Calculated properties

Si5H8Cl4 (I-4, no. 82) / HSE06 / calculated band gap 4.7 eV
CrMnFe (I4mm, no. 107) / r²SCAN / mean atoms-in-molecules (AIM) charge on Cr 0.30 e / mean atoms-in-molecules (AIM) charge on Mn 0.03 e / mean atoms-in-molecules (AIM) charge on Fe -0.32 e
CsLiInBr3 (P21/m) / r²SCAN+rVV10 / main component Vzz of the EFG tensor at Cs -4.25 ×10²¹ V/m² / quadrupole asymmetry parameter for cesium 0.13 / Cs quadrupolar coupling constant CQ (absolute value) 0.353 MHz / highest NQR transition frequency for Cs 0.075 MHz / main component Vzz of the EFG tensor at Li 0.056 ×10²¹ V/m² / quadrupole asymmetry parameter for lithium 0.71
LaRhSi (Pnma, no. 62) / r²SCAN / volume 20 Å3/atom
X2-Lu2SiO5 (C2/c, no. 15) / r²SCAN / G 68.1 GPa / tensile modulus 169 GPa / Poisson coefficient 0.24 / D_calc 7.42 g/cm3 / bulk modulus 107 GPa / AU 0.60; vs experiment: shear modulus = 71 GPa (polycrystal, 295 K, impulse excitation), Young's modulus = 176 GPa (polycrystal, 295 K, impulse excitation), Poisson's ratio = 0.24 (polycrystal, 295 K, impulse excitation), density = 7.4 g/cm³ (Ce-activated scintillator), bulk modulus = 113 GPa (polycrystal, 295 K, impulse excitation)
C28H28CuN14 (P-1, no. 2) / r²SCAN+rVV10 / hole eff. mass (b direction) 4.1 m0
Ba2Pd3In (R-3m, no. 166) / r²SCAN / 5p orbital population per In atom (occupied states) 2.7 / DOS-weighted average of E − EF over occupied In 5p states -2.26 eV
Sc2Ir6C (Fm-3m, no. 225) / r²SCAN / ε′(633 nm) 16 / Im(ε) at 633 nm 21